{"formula": "BiRbSbF7", "sg": "P21, #4", "xc": "DFT-r2SCAN", "remark": "without LO-TO splitting", "highest optical phonon frequency at Γ [cm-1]": 537}
{"formula": "WLuN3", "sg": "Pna21, #33", "xc": "r2SCAN+rVV10", "formation enthalpy [eV atom⁻¹]": -1.23}
{"formula": "Zn2ThC2", "sg": "P-3m1, #164", "xc": "HSE06+D3", "atomic volume [Å³/atom]": 13.8}
{"formula": "AcLaBr6", "sg": "P-6, #174", "case": "temperature: 300", "xc": "Boltzmann equation in r2SCAN+rVV10", "isotropically averaged lattice contribution to the thermal conductivity at 300 K (vdW-corrected r2SCAN) [W/(m·K)]": 1.48}
{"formula": "MgCu4In", "sg": "F-43m", "xc": "DFT-r2SCAN", "atomic volume [Å³/atom]": 14.2}
{"formula": "Ce2N2S", "sg": "P63/mmc", "case": "temperature: 300", "xc": "Boltzmann equation in PET-OMat, on a structure that the potential relaxed and DFT didn't", "κC/(κP + κC) at 300 K (phonon BTE, ML potential) [%]": 1, "relative contribution of four-phonon processes to the scattering of heat-carrying modes at 300 K, from the Boltzmann transport equation with a machine-learned potential [%]": 4, "MFP below which phonons contribute 50% of κ_lat at 300 K (ML potential, BTE) [nm]": 32.5}
{"formula": "Au2Sr3", "sg": "R-3, #148", "xc": "DFT-PBEsol", "formation enthalpy [eV atom⁻¹]": -0.63}
{"formula": "NbSnSe2", "sg": "P63/mmc, #194", "xc": "r2SCAN+rVV10", "atomic volume [Å³/atom]": 23.3}
{"formula": "K2NiF4-type ZrBa2S4", "xc": "DFT-r2SCAN", "electron density-of-states effective mass [m₀]": 0.97, "lightest principal electron mass [m₀]": 0.20, "energy of the next band above the CBM at the same k-point, relative to the CBM [eV]": 1.01, "hole DOS mass [m₀]": 2.17, "smallest principal effective mass of holes [m₀]": 0.57, "effective hole mass mh* along the direction of largest mass [m₀]": 1.71}
{"formula": "CdBaAsI", "sg": "P-3m1, #164", "case": "carriers: electrons", "xc": "PBEsol, with HSE06's band energies", "mobility of electrons along the most favourable axis, calculated with full matrix elements [cm²/Vs]": 360, "basal-plane electron mobility (tetragonal, trigonal or hexagonal crystal) [cm²/Vs]": 360, "μe ∥ c in a uniaxial crystal [cm²/Vs]": 0, "electron mobility weighted by the density-of-states effective mass to the power 3/2 [cm²/Vs]": 68, "electron transport lifetime τtr [fs]": 24, "abs(S) at ne = 10¹⁸ cm⁻³ (same model) [μV K⁻¹]": 350}
{"formula": "Lu3BeB5", "sg": "P-62m", "xc": "DFT-r2SCAN", "width of the hyperbolic energy window [eV]": 0.00, "chroma in the L*a*b* color space": 3, "L* colour parameter": 73, "CIELAB a*": 1, "CIELAB b*": 3, "minimum plasma energy over polarizations [eV]": 4.78}
{"formula": "NaPF6", "sg": "P63", "xc": "r2SCAN+rVV10", "atomic volume [Å³/atom]": 14.0, "measured": "NaPF6 (Fm-3m): volume = 13.79 Å³/atom (diffraction)"}
{"formula": "ScOF", "sg": "I4/mmm, #139", "xc": "DFT-HSE06", "magnetic moment per atom [μ_B/atom]": 0.00}
{"formula": "Mg2CaAs2", "sg": "P-3m1, #164", "case": "temperature: 300, grain: 50", "xc": "Boltzmann equation in PET-MAD, on a structure that the potential relaxed and DFT didn't", "κC/(κP + κC) at 300 K (phonon BTE, ML potential) [%]": 1, "relative contribution of four-phonon processes to the scattering of heat-carrying modes at 300 K, from the Boltzmann transport equation with a machine-learned potential [%]": 9, "MFP below which phonons contribute 50% of κ_lat at 300 K (ML potential, BTE) [nm]": 26.6, "average lattice thermal conductivity at 300 K for a grain size of 50 nm (BTE, machine-learning potential) [W/(m·K)]": 3.82}
{"formula": "Cu2KSe2", "sg": "I4/mmm, #139", "xc": "DFT-r2SCAN", "atomic volume [Å³/atom]": 21.4, "measured": "Cu2KSe2 (Fmmm): volume = 21.91 Å³/atom (diffraction)"}
{"formula": "Pd2LiB", "sg": "Amm2, #38", "xc": "DFT-r2SCAN", "atomic volume [Å³/atom]": 12.0}
{"formula": "åkermanite (MgCa2Si2O7)", "xc": "r2SCAN, averaged at 300 K", "direction-averaged hole mass [m₀]": 4.19}
{"formula": "NbNaS2", "sg": "R3m, #160", "xc": "DFT-HSE06", "calculated minimum vertical gap between the valence and conduction bands [eV]": 1.80}
{"formula": "Ca3Li2Ge2Te6", "sg": "R-3m, #166", "xc": "r2SCAN, of the electrons alone, at long wavelengths", "birefringence": 0.464, "refractive index": 3.062}
{"formula": "La3Ga5ZrO14", "sg": "P321", "xc": "r2SCAN, for one domain at 0 K", "absolute c-axis piezoelectric strain coefficient d33 [pC/N]": 0.0}
{"formula": "Re2VTa", "sg": "Fm-3m, #225", "xc": "DFT-r2SCAN", "resistivity ρ at 300 K [μΩ cm]": 11.8}
{"formula": "ThSbTe", "sg": "P4/nmm, #129", "xc": "DFT-PBE", "atomic volume [Å³/atom]": 30.2}
{"formula": "ZrIBr", "sg": "Pnma, #62", "xc": "r2SCAN+rVV10, averaged at 300 K", "direction-averaged hole mass [m₀]": 1.031}
{"formula": "SnEu2F6", "sg": "I4/mmm, #139", "xc": "r2SCAN+rVV10", "remark": "the magnetic order is undecided", "maximum on-site magnetic moment [Bohr magnetons]": 6.72, "magnetization [T]": 1.12, "abs(P(EF)) [%]": 88, "energy gain of the FM state over the most stable alternative spin configuration [meV per magnetic atom]": 1}